Crystal	Space group	Case	Functional	Remark	Result	measured
SiGe	P63/mmc	-	GFN1-xTB (tight binding)	-	electronic DOS in a window of about ±0.2 eV centered on the Fermi energy 0.493 states/eV per atom; average electron speed at the Fermi level 6.287 10⁵ m/s; GH 34.33 GPa; VRH-averaged elastic modulus E 92.80 GPa; total energy with respect to the R-3m structure 386.9 meV atom⁻¹	-
galena (PbS)	No. 225	+1% biaxial strain in the (001) plane	DFT (LDA)	without LO-TO splitting	highest Γ-point phonon frequency 59 cm-1	unstrained PbS (Fm-3m): highest zone-centre phonon 65 cm⁻¹ (at 300 K)
EuPd2Ge2	P4/nmm	at 8 GPa	DFT-PBE	doubtful	electronic DOS in a window of about ±0.2 eV centered on the Fermi energy 1.005 states/eV per atom; DOS spin polarization near EF 54.82 %	-
Ga2TeSe	R3m	-	DFT (LDA)	-	frequency of the lowest Γ-point optical mode (negative values denote imaginary frequencies) 52.32 cm-1	-